First-principles data

We ran SevenNet-l3i5 (machine-learned potential) on SrCaAuGa (space group R3m) (remark: without LO-TO splitting) and found that its highest Γ-point phonon frequency is 169 cm-1.

When HfTiSnPtSe8 (space group P2/m) is calculated with r2SCAN+D3(BJ), the formation enthalpy is -0.85 eV atom⁻¹.

We ran PBEsol on LiCeS2 (space group R-3m) and found that its magnetic moment is 0.25 μ_B/atom.

When MgRh3B (space group P6_3/mmc) is calculated with PBEsol, the formation enthalpy is -0.37 eV atom⁻¹.

When InBiTa2O8 (space group P-1) (+1.6% biaxial strain in the (001) plane) is calculated with r2SCAN, the strain energy is 4.992 meV/atom and the average in-plane normal stress (+ tensile, − compressive) is 3.793 GPa.

We ran rev-vdW-DF2 on AuZn2AlTe4 (space group I-42m) and found that its V/N is 30.2 Å^3/atom.

We ran LDA on InGeS3 (space group C2/m) (-3% equibiaxial strain in (001)) and found that its V/N is 21.0 Å^3/atom.

We ran LDA on Sr2IrNi2 (space group Immm) and found that its DOS within ~0.2 eV of EF is 0.689 states/eV per atom.

When VNi5 (space group C2/m) ([001] axis strained uniaxially by +0.5%) is calculated with MEAM (force field) (remark: without LO-TO splitting), the highest Γ-point phonon frequency is 441 cm-1.

When Ga2TeSe (space group P-6m2) (+2.4% uniaxial strain along [11-20], other dimensions held) is calculated with HSE06+D3, the calculated minimum vertical band gap is 0.764 eV, the strain energy is 3.678 meV/atom and the uniaxial tensile stress (negative in compression) is 1.918 GPa. As measured, GaTe0.5Se0.5 (alloy, monoclinic, C2/m) has a band gap of 1.8 eV (nanostructure, photoluminescence).

When SnGe3Si6 (space group R3m) (+2.4% biaxial strain in the (0001) plane, other dimensions held) is calculated with MACE-MPA-0 (machine-learned potential) (remark: without LO-TO splitting), the highest Γ-point phonon frequency is 389 cm-1.

When GaBiO4 (space group Cmmm) is calculated with LDA, the V/N is 11.7 Å^3/atom.